DFT results

## orthorhombic CrMg2SrN4 (Pmn21), (0 1 0) face, 11.2 Å slab
HISS results
ionization potential: 4.99 eV

## monoclinic Rb2H2Te (C2/c), (0 1 0) face, 11.8 Å slab
DFT-PBEsol results
calculated band gap: 2.37 eV

## hexagonal AgPd3 (P63/mmc), (0001) face, 6.9 Å slab
DFT-HSE06 results
density of states within about 0.2 eV of the Fermi level: 0.364 states/eV per atom

## KTl2AgH4 (Imm2)
LAK results
remark: doubtful: it includes the strain energy of another functional's geometry
energy of formation: 0.08 eV per atom

## CaTi2In4 (I4/mmm)
DFT-PBEsol results
elastic constant C33: 117.9 GPa
elastic constant C44: 48.73 GPa
highest zone-centre vibration of the computed cell: 207.7 cm⁻¹
Poisson's ratio (Hill average): 0.260
longitudinal speed of sound in a polycrystal: 4.527 km/s
transverse speed of sound in a polycrystal: 2.577 km/s

## orthorhombic Zr3MgN (Pmmm), S_N, 1 in every 6 substituted
DFT-HSE06 results
density of states within about 0.4 eV of the Fermi level: 0.441 states/eV per atom

## tetragonal CoRhCaP2 (I-4m2)
DFT-r2SCAN results
density of states within about 0.2 eV of the Fermi level: 0.448 states/eV per atom
spin polarisation near the Fermi level: 25.18 %
largest spin moment on one atom: 0.949 μB

## hexagonal Pt6LaGe3Si (P-6m2), Ni_Pt (11-fold site), 1 in every 18 substituted
BEEF-vdW results
density of states within about 0.4 eV of the Fermi level: 0.451 states/eV per atom

## Ti3Cu2Al4 (C2/m), (001) surface, 13.5 Å film
optB88-vdW results
remark: doubtful: it includes the strain energy of another functional's geometry
surface energy: 1.68 J/m²

## monoclinic SrTeF6 (C2/m), (1 0 0) face, 13.4 Å slab
DFT-r2SCAN results
calculated band gap: 4.88 eV

## Cd5ZnS4Te2 (Pmm2)
DFT-PBEsol results
volume: 26.7 Å³ per atom

## AlSn4 (Ccce), (001) surface, 9.9 Å film
DFT-PBEsol results
surface energy: 0.53 J/m²

## 4H-zinc monosulfide, Br_S (site 1 of 2), 1 in every 16 substituted
AM05 results
remark: doubtful: it includes the strain energy of another functional's geometry
substitution energy: 2.11 eV

## tetragonal Al7AgLa2 (P-4m2), V_Al^{×} (site 5 of 5), 30 atoms per supercell
DFT-PBEsol results
density of states within about 0.4 eV of the Fermi level: 0.362 states/eV per atom

## wurtzstannite copper zinc silicon selenide, Cr_Si, 1 in every 4 substituted
DFT-r2SCAN results
substitution energy: 0.18 eV

## Ga5P2Sb3 (Imm2), (010) surface, 10.3 Å film
DFT-r2SCAN results
calculated band gap: 0.63 eV
experimental value: GaP0.40Sb0.60 (alloy, zinc blende, F-43m): band gap 1.04 eV (film, 300 K, spectroscopic ellipsometry)

## rhombohedral Al5CuNi2 (R3m), (11-20) face, 5.6 Å slab
HSE03 results
remark: doubtful: it includes the strain energy of another functional's geometry
surface energy: 1.32 J/m²

## tetragonal In2BaTe4 (P4/nbm)
MACE-MPA-0 (machine-learned potential) results
volume: 40.0 Å³ per atom

## Sr2Rh3Sn (R-3m)
DFT-HSE06 results
density of states within about 0.4 eV of the Fermi level: 0.413 states/eV per atom

## hexagonal Al3Pd2PtZr3 (P-62m), (10-10) face, 17.9 Å slab
HISS results
remark: doubtful: it includes the strain energy of another functional's geometry
surface energy: 2.05 J/m²

## WSTe, sheet
vdW-DF-cx results
electron affinity: 3.72 eV

## monoclinic Al2GaN3 (Cc), (0 1 0) face, 14.1 Å slab
DFT-r2SCAN results
ionization potential: 5.92 eV

## trigonal Bi2Sb4Te9 (P3m1), Sn_Sb (site 2 of 4), 1 in every 12 substituted
r²SCAN+D3(BJ) results
substitution energy: -0.11 eV

## monoclinic Ag2SiS3 (Cc), Pt_Ag (site 1 of 2), 1 in every 12 substituted
DFT-HSE06 results
remark: doubtful
calculated widest gap near the Fermi level: 1.288 eV

## PdNi2Zn3, (110) film, about 8 Å thick
DFT-r2SCAN results
work function: 4.55 eV

## monoclinic Sn2AgAs3 (Cc), (0 1 0) face, 12.8 Å slab
DFT-PBEsol results
surface energy: 0.54 J/m²

## orthorhombic PtTi (Pnma), (0 0 1) face, 8.2 Å slab
DFT-PBEsol results
work function: 4.03 eV

## trigonal Sn2Zr4CN (P-3m1), (11-20) face, 5.0 Å slab
r²SCAN+rVV10+SOC results
density of states within about 0.2 eV of the Fermi level: 0.620 states/eV per atom

## orthorhombic Mo3Nb2Ti (Amm2), (0 1 0) face, 9.1 Å slab
DFT-PBEsol results
work function: 4.61 eV

## B20 AlPd
N12 results
density of states within about 0.4 eV of the Fermi level: 0.278 states/eV per atom

## Hf3N2 (R-3c)
DFT-r2SCAN results
energy of formation: -1.63 eV per atom

## TiV2 (P63/mmc), (10-10) surface, 8.7 Å film
DFT-r2SCAN results
surface energy: 2.12 J/m²